Simulation summary

Experiment gives AgBr (Fm-3m) a volume of 24.07 Å³/atom (diffraction). According to PBE+D4, rock-salt AgBr (Fm-3m) has a volume of 24 Å³ per atom.
According to MS2, Ge2Si5C5 (Cm) (at 12 GPa) has a theoretical band gap Eg of 0.0 eV.
According to B3LYP, Mg2CdHg2S5 (I-4m2) has a theoretical minimum direct band gap of 2.323 eV.
According to PET-OMat-S (machine-learned potential), Sc2AlSb3 (P-6m2) has an elastic modulus C11 of 76.77 GPa, an elastic modulus C12 of 43.10 GPa, an elastic modulus C13 of 51.07 GPa, an elastic modulus C33 of 77.17 GPa and an elastic modulus C44 of -79.25 GPa.